{"compound": "Ba2CdAs2", "space_group": "Ibam", "method": "DFT-HSE06", "calculated Eg [eV]": 1.32}
{"compound": "V5ReFe4", "space_group": "P4/mmm", "method": "DFT-PBEsol", "calculated Eg [eV]": 0.00}
{"compound": "Fr3CuAg2Bi2", "space_group": "P-1", "system": "P-1 order with 67% unlike pairs", "method": "DFT-HSE06", "calculated Eg [eV]": 1.45}
{"compound": "Ta2AgCo3Ni2", "space_group": "Cmmm", "method": "DFT-HSE06", "calculated Eg [eV]": 0.00}
{"compound": "Mn16GaGe", "space_group": "C2/m", "method": "DFT (LDA)", "calculated Eg [eV]": 0.00}
{"compound": "Cd2ZnWO6", "space_group": "P2_1/c", "system": "under +3% shear between [001] and [010]", "method": "optB88-vdW", "calculated Eg [eV]": 2.47}
{"compound": "Ba2CuO3", "space_group": "Immm", "method": "DFT (LDA)", "calculated Eg [eV]": 0.00}
{"compound": "K4AuCuAsP", "space_group": "Cm", "system": "pressure: 3 GPa", "method": "DFT-HSE06", "calculated Eg [eV]": 1.72}
{"compound": "HfSn2PtSe8", "space_group": "P3m1", "method": "DFT-HSE06", "calculated Eg [eV]": 0.64}
{"compound": "C28H18N2O2", "space_group": "P2_1/c", "system": "pressure: 4.5 GPa", "method": "non-SCC DFTB+LJ (tight binding)", "calculated Eg [eV]": 0.88, "measured": "C28H18N2O2 (P21/c): optical gap 1.7 eV (film, UV-vis absorption edge)"}
{"compound": "Pb4STe3", "space_group": "R-3m", "method": "DFT-PBEsol", "calculated Eg [eV]": 0.48}
{"compound": "AuAg", "space_group": "Pm-3m", "method": "PBEsol+SOC", "calculated Eg [eV]": 0.00}
{"compound": "Ti4CoAg8Al3", "space_group": "P4/mmm", "system": "pressure: 8 GPa", "method": "HSEsol", "calculated Eg [eV]": 0.00}
{"compound": "HfTiN", "space_group": "P4/nmm", "method": "DFT-PBEsol", "calculated Eg [eV]": 0.00}
{"compound": "MgCu7S5Se3", "space_group": "P3m1", "system": "+1% biaxial strain in the (0001) plane", "method": "DFT-HSE06", "calculated Eg [eV]": 0.00}
{"compound": "TiC", "space_group": "P-6m2", "method": "HISS", "calculated Eg [eV]": 0.00}